Computed values

| Compound | Symmetry | System | Theory | Remark | Result | measured |
|---|---|---|---|---|---|---|
| Ba1 Hf1 Se3 | P-1, No. 2 | - | AM05 | - | calculated energy band gap 0.2 eV | - |
| TlGaSe2 | Pmn21 | - | PBEsol | - | mass per unit volume 7.309 g/cm3; average nearest-neighbor distance 2.498 Å; length of lattice vector a 3.987 Å; b-axis lattice constant 4.597 Å; lattice parameter c 10.71 Å; ⟨dNN⟩ (Tl site, 4-fold coordination) 2.809 Å | TlGaSe2 (C2/c): density = 6.4 g/cm³ |
| ordered Ge0.5Sn2.5C | P3m1, No. 156 | - | MACE-MPA-0 (machine-learned potential) | without LO-TO splitting | maximum zone-center phonon frequency (no LO-TO splitting) 538 cm⁻¹ | - |
| Al1 Mo2 | I4/mcm, No. 140 | - | PET-MAD-S 1.6 (machine-learned potential) | - | G_VRH 110.7 GPa; E_Hill 278.2 GPa; stiffness matrix element C11 320.1 GPa; stiffness matrix element C12 162.0 GPa; stiffness matrix element C13 99.54 GPa; stiffness matrix element C33 351.7 GPa | - |
| Nb2 Pt1 Ta2 | Cm, No. 8 | - | r2SCAN | - | lowest optical phonon frequency at Γ (imaginary shown as negative) 100.3 cm⁻¹ | - |
| ordered Ga0.5Al0.5Se | P-6m2, No. 187 | in the GaAlTe2 lattice | DD-RSH-CAM | - | calculated energy band gap 1.3 eV | - |
| ordered Ac2Se1.5S0.5Te | Cm, No. 8 | uniaxially strained by +1% along [010], zero transverse strain | PET-MAD-S 1.6 (machine-learned potential) | - | strain-induced change in total energy 0.908 meV atom⁻¹; uniaxial stress (tension positive) 0.654 GPa | - |
| Mn2CSb | P63/mmc | on the lattice of Nb2CSb | r²SCAN+SOC | - | calculated energy band gap 0.0 eV | - |
| Sn2 Te6 Zr1 | R-3, No. 148 | - | SCAN+rVV10 | - | formation energy per atom -0.3 eV atom⁻¹ | - |
| ordered BeZn0.25Cd0.75Se2 | P1, No. 1 | - | PBEsol | - | ε(0) 10 | - |
| B1 Ga1 P2 | P-4m2, No. 115 | - | PET-OMAD-S (machine-learned potential) | - | incompressibility 115 GPa | - |
| Ru4 V1 Zr3 | Im-3m, No. 229 | - | HISS | - | incompressibility 225 GPa | - |
| xenon | P6_3/mmc, No. 194 | - | sX-LDA | - | calculated energy band gap 6.8 eV | Xe (solid, Fm-3m): band gap = 9.32 eV (4.2 K, exciton absorption series limit) |
| Nb5Fe | P4/mmm | - | HSEsol | - | average volume per atom 17 A^3/atom | - |
| Ag1 Cd1 Na1 Si1 Te4 | I-4, No. 82 | - | PBEsol | doubtful | orientationally averaged effective hole mass (harmonic average) 0.255 m₀ | - |
| Cu1 La2 Pd1 Zn4 | Amm2, No. 38 | - | vdW-DF2 | - | formation energy per atom -0.5 eV atom⁻¹ | - |
| Ba3 O9 Sc2 Zr1 | P-3m1, No. 164 | biaxial ε∥ = +3%, (11-20) plane | PBEsol | - | average volume per atom 15 A^3/atom | - |
| I6 V1 Zr1 | P-31m, No. 162 | - | r²SCAN+D3(BJ) | not the ground state | electron effective mass m* 0.81 m₀ | - |
| Al3 Rh2 Ti1 | P4/mmm, No. 123 | - | AM05 | - | DOS near EF (about ±0.2 eV) 0.412 states/eV per atom | - |
| As1 C2 Hf4 Sb1 | P-6m2, No. 187 | - | MACE-MPA-0 (machine-learned potential) | - | incompressibility 167 GPa | - |
| Mg1 O3 Pt1 | R3c, No. 161 | - | PBEsol | - | stiffness matrix element C33 251.2 GPa; stiffness matrix element C44 128.0 GPa; ν_VRH 0.304; polycrystalline P-wave velocity 6.086 km/s; vt (polycrystal) 3.229 km/s; Debye temperature from elastic constants 491.0 K | - |
| chalcopyrite cadmium silicon phosphide | - | biaxial ε∥ = +1%, (100) plane | PBEsol | - | lowest optical phonon frequency at Γ (imaginary shown as negative) 65.01 cm⁻¹; mean electronic dielectric constant ε∞ 11.13; directionally averaged long-wavelength refractive index 3.337 | unstrained CdSiP2 (I-42d): refractive index = 3.414 (at 632.8 nm, in the basal plane, 300 K) |
| Al2 Ca1 Ni3 | P6/mmm, No. 191 | - | r2SCAN | - | average volume per atom 15 A^3/atom | - |
| Ni1 Pd1 Si2 | Pmc2_1, No. 26 | - | r2SCAN | - | mass per unit volume 6.897 g/cm3; average nearest-neighbor distance 2.327 Å; length of lattice vector a 3.380 Å; b-axis lattice constant 5.882 Å; lattice parameter c 5.359 Å; ⟨dNN⟩ (Pd site, 6-fold coordination) 2.505 Å | - |
| Fe2CoIr6 | P-31m | +4.5% biaxial strain in the (0001) plane | r2SCAN | without LO-TO splitting | maximum zone-center phonon frequency (no LO-TO splitting) 286 cm⁻¹ | - |
| B2 Ba1 Mg1 O5 | C2, No. 5 | - | HSE06+BSE | - | Eb (lowest direct exciton) 0.903 eV; spectral position of the lowest-energy bright exciton 5.510 eV; refractive index at 589 nm including excitonic effects 1.746 | - |
| Ga2Al3As4P | R3m | - | HISS | - | calculated energy band gap 2.1 eV | - |
| CZTS | I-4, No. 82 | biaxial ε∥ = +1.2%, (001) plane | r2SCAN | without LO-TO splitting | maximum zone-center phonon frequency (no LO-TO splitting) 338 cm⁻¹ | unstrained Cu2ZnSnS4 (I-4): highest zone-centre phonon = 352 cm⁻¹ (single crystal, polarised Raman scattering) |
| CoAsO4 | C2/m | -1.2% biaxial strain in the (100) plane | rVV10 | - | calculated energy band gap 1.2 eV | - |
| Hf1 V3 | Fm-3m, No. 225 | - | OFR2 | - | average volume per atom 15 A^3/atom | - |
| Al3 In2 Rh1 Y3 | P-62m, No. 189 | - | SevenNet-l3i5 (machine-learned potential) | - | formation energy per atom -0.7 eV atom⁻¹ | - |
| Si2CGe | Pmm2 | -2.25% uniaxial strain along [010] | optPBE-vdW | doubtful | strain-induced change in total energy 4.761 meV atom⁻¹ | - |